Simulation summary

When CeO in Fm-3m is calculated with PBEsol, the mean Fermi velocity is 1.959 10⁵ m/s, the shear modulus (Hill average) is 87.67 GPa, the Young's modulus (Hill average) is 224.0 GPa, the elastic constant C11 is 369.7 GPa, the elastic constant C12 is 66.73 GPa and the elastic constant C44 is 59.77 GPa.

When AgAuClBr in P3m1 is calculated with PBEsol, the volume is 26.7 Å³/atom.

When CoVSe4 in Cmmm is calculated with PW91, the volume is 19.7 Å³/atom.

We ran PBE0 on hexagonal La2O3 in P-3m1 and found that its calculated smallest direct gap is 6.276 eV. In the lab, La2O3 (C-form, Ia-3) shows an optical gap of 5.6 eV (film, onset of strong absorption, UV absorption edge).

We ran PBE+D3(BJ) on Al2AsBi in R3m (on the lattice of Al2AsSb) and found that its calculated band gap is 0.00 eV.

We ran PBEsol on GeSiCSn in Pmn21 (-2% uniaxial strain along [001]) and found that its volume is 18.0 Å³/atom.

When NaZn2Ge2 in I4/mmm (+2% uniaxial strain along [001]) is calculated with MACE-MPA-0 (machine-learned potential), the lowest optical phonon at the zone centre (negative if imaginary) is 26.12 cm⁻¹.

When CdGeS2 in I4/mcm is calculated with LDA, the density of states at the Fermi level is 0.348 states/eV per atom.

When KYTiO4 in P4/nmm is calculated with MACE-MPA-0 (machine-learned potential), the lowest optical phonon at the zone centre (negative if imaginary) is -68.89 cm⁻¹.

When NaBiTi2O6 in R3 (+1.6% uniaxial strain along [0001], other dimensions held) is calculated with PBEsol, the calculated band gap is 2.76 eV. Experimentally, unstrained Na0.5Bi0.5TiO3 (alloy, R3c) has an optical gap of 3.03 eV (ceramic, UV-visible).

We ran PBE+U on Ag2NiSe2O6 in R-3m and found that its volume is 13.7 Å³/atom.

We ran HSE06@PBE on ordered BiI0.5Br0.5 in Cm (+3% shear strain between [100] and [010]) and found that its calculated band gap is 0.81 eV. Experimentally, BiI0.5Br0.5 (alloy, C2/m) has a band gap of 0.1 eV (77 K, laser ARPES on cleaved).

When PbTiO3 in Amm2 (on the lattice of PbZrO3) is calculated with CHGNet 0.3.0 (machine-learned potential), the lowest optical phonon at the zone centre (negative if imaginary) is -232.9 cm⁻¹.

When ordered Ga0.25Al0.75N in P3m1 (+3% biaxial strain in the (0001) plane) is calculated with PW91, the mean electron effective mass is 0.24 m_e.

When YScB2O6 in R-3 is calculated with PBE, the volume is 11.1 Å³/atom.

We ran PBEsol on Na2ZrMoO6 in R3 (remark: doubtful) and found that its hole mass (harmonic mean over directions) is 4.000 m_e.

When TlSnF3 in Pm-3m is calculated with SevenNet-l3i5 (machine-learned potential), the lowest optical phonon at the zone centre (negative if imaginary) is -111.8 cm⁻¹.

When W3MoS7Se in P3m1 is calculated with MACE-MPA-0+D3(BJ) (machine-learned potential), the volume is 18.2 Å³/atom.

When RuPtNi2Ge4 in Pm (+2.4% biaxial strain in the (001) plane) is calculated with PBEsol, the lattice constant a is 5.498 Å, the lattice constant b is 3.631 Å, the lattice constant c is 5.898 Å, the density is 9.930 g/cm³, the mean distance to the nearest neighbour is 2.416 Å and the shortest distance from Ni to its first shell of neighbours is 2.410 Å.

When a sheet of VSnS4 is calculated with HSE03 (remark: doubtful: the run may have ended in a false, metastable or unconverged electronic or spin state), the net magnetic moment is 0.16 μB/atom.

We ran PBEsol on Ca2Fe2OS2F2 in I4/mmm and found that its density is 4.118 g/cm³, its mean distance to the nearest neighbour is 2.233 Å, its lattice constant a is 3.836 Å, its lattice constant c is 16.99 Å and its mean distance from the Ca site to its 4 nearest neighbours is 2.326 Å.

We ran PBE+D3(BJ) on Na3AuI4 in R-3m and found that its volume is 31.1 Å³/atom.

We ran r2SCAN on Pt2Ni2GeSi3 in Pm (-1.6% biaxial strain in the (001) plane) and found that its density of states within about 0.2 eV of the Fermi level is 0.239 states/eV per atom.

We ran LDA on SrNi2As2 in I4/mmm and found that its density of states within about 0.2 eV of the Fermi level is 0.646 states/eV per atom.